Computed values

* orthorhombic ordered Cs0.25Rb0.75HPo (Imm2, orthorhombic): PBEsol average volume per atom 33.4 Å³/atom
* laitakarite (Bi4Se3), -4.5% [1-100] uniaxial strain: rVV10 minimum optical phonon frequency ω_min at the Γ point (imaginary modes negative) 24.43 1/cm
* SnPbO3 (R3): LDA mean high-frequency relative permittivity 5.256, orientationally averaged refractive index in the long-wavelength limit 2.293
* hexagonal CuTi3Zr3Se2 (P-62m, hexagonal): SevenNet-0 (machine-learned potential) B_0 108 GPa
* tetragonal ordered Ga0.2In0.8N (I-4m2, tetragonal): PBEsol (remark: without LO-TO splitting) maximum zone-center phonon frequency (no LO-TO splitting) 601 1/cm
* trigonal Zr2HfS3Se3 (P3m1, trigonal), constrained to the TiZr2S3Se3 lattice: r²SCAN+rVV10 mean NN distance 2.585 Å, mean distance between the hafnium site and the 6 closest atoms 2.596 Å
* trigonal ThCs2Br6 (P-3m1, trigonal): r2SCAN mean high-frequency relative permittivity 3.015, orientationally averaged refractive index in the long-wavelength limit 1.736
* trigonal ZnBa2H6 (P-3m1, trigonal), (0001)-plane biaxial strain: +2.4%: HSE06 calculated direct band gap 2.497 eV
* ScZrRuCu (F-43m), on the lattice of ScZrRuIr: sX-LDA (remark: doubtful) mean Fermi speed 5.271 10⁵ m/s
* purple plague (Al2Au), (001)-plane biaxial strain: -1.2%: EAM (force field) energy relative to the unstrained structure -1.933 meV per atom, direction-averaged in-plane stress σ_ip (positive for tension) 1.198 GPa
* tetragonal Rh4MgCa3N4 (I-42m, tetragonal): r2SCAN average DOS within approximately ±0.4 eV of the Fermi level 0.412 states/eV per atom, enthalpy of mixing ΔH_mix from the P42/mmc end members CaRhN and MgRhN 4.088 meV per atom
* cubic CuPtScMg (F-43m, cubic): PBEsol average DOS within approximately ±0.2 eV of the Fermi level 0.571 states/eV per atom, mean Fermi speed 6.133 10⁵ m/s, ħω_p (directional average) 6.078 eV, orientation-averaged ρλ product 8.902 10⁻¹⁶ Ω m²
* tetragonal Sn2ZnZr (P4/mmm, tetragonal), under 1.5 GPa: r2SCAN average DOS within approximately ±0.2 eV of the Fermi level 0.490 states/eV per atom, mean Fermi speed 7.257 10⁵ m/s
* monoclinic BiLaNa2S4 (P2/m, monoclinic): OFR2 (remark: doubtful) CBM effective mass 0.41 mₑ
* cubic TaHf3N (Pm-3m, cubic): r2SCAN formation energy -0.76 eV atom⁻¹
* Sc2HfRh2 (P-3m1): v2-sregTM average DOS within approximately ±0.2 eV of the Fermi level 0.661 states/eV per atom
* rhombohedral Li2RbAsBr6 (R-3, rhombohedral), constrained to the RbLi2SbBr6 lattice: PBEsol minimum optical phonon frequency ω_min at the Γ point (imaginary modes negative) 36.09 1/cm, mean high-frequency relative permittivity 3.430, orientationally averaged refractive index in the long-wavelength limit 1.852, optical birefringence (extraordinary minus ordinary) -0.277
* orthorhombic-II HfO2, -3% [010] uniaxial strain: WC calculated direct band gap 3.001 eV; vs lab value: unstrained HfO2 (monoclinic, P21/c): smallest direct gap 5.61 eV (powder, 300 K, diffuse reflectance)
* tetragonal TiZr4TaN6 (P4mm, tetragonal): r2SCAN average DOS within approximately ±0.4 eV of the Fermi level 0.359 states/eV per atom
* triclinic ordered AuSeI0.25Br0.75 (P1, triclinic): MS2 calculated E_gap 0.62 eV
* tetragonal RuIrCaGe2 (I-4m2, tetragonal): vdW-DF3-opt1 average volume per atom 17.6 Å³/atom
* cubic Rh3Ti (Pm-3m, cubic), +1.5% [001] uniaxial strain: PET-OMAD-S (machine-learned potential) average volume per atom 13.8 Å³/atom; vs lab value: unstrained Rh3Ti (Pm-3m): volume 13.96 Å³/atom (diffraction)
* tetragonal AlAgSe2 (P-4m2, tetragonal): SG4 calculated E_gap 0.70 eV; vs lab value: AlAgSe2 (chalcopyrite, I-42d): band gap 2.55 eV
* ilmenite-type PbCaO3 (R-3, rhombohedral): HSE06 (remark: without LO-TO splitting) maximum zone-center phonon frequency (no LO-TO splitting) 572 1/cm
* orthorhombic PbCuSeTe (Amm2, orthorhombic): r²SCAN+rVV10 average DOS within approximately ±0.4 eV of the Fermi level 0.408 states/eV per atom, ω_max(Γ) of the simulation cell 191.4 1/cm
* monoclinic ordered CuInTe1.5S0.5 (C2, monoclinic): PET-OMAD-S (machine-learned potential) G_VRH 19.47 GPa, Hill Young's modulus E_H 52.03 GPa, ω_max(Γ) of the simulation cell 294.2 1/cm, enthalpy of mixing ΔH_mix from the I-42d end members CuInS2 and CuInTe2 13.84 meV per atom, polycrystalline Poisson's ratio ν (Hill average) 0.336, longitudinal sound speed in the polycrystalline material 3.661 km/s
* rhombohedral InCsS2 (R-3m, rhombohedral): vdW-DF2 formation energy -1.12 eV atom⁻¹
* rhombohedral Ti2WHfC4 (R3m, rhombohedral): AM05 average DOS within approximately ±0.2 eV of the Fermi level 0.264 states/eV per atom
* tetragonal ZnAg3 (I4/mmm, tetragonal): PET-OMat-S (machine-learned potential) average volume per atom 17.1 Å³/atom
* AlB3P4 (Cm): HSE06 calculated direct band gap 1.591 eV
* tetragonal CdPd6Hf (P4/mmm, tetragonal): r2SCAN average DOS within approximately ±0.2 eV of the Fermi level 0.652 states/eV per atom
* triclinic AsO (P-1, triclinic): r²SCAN+D3(BJ) calculated E_gap 0.00 eV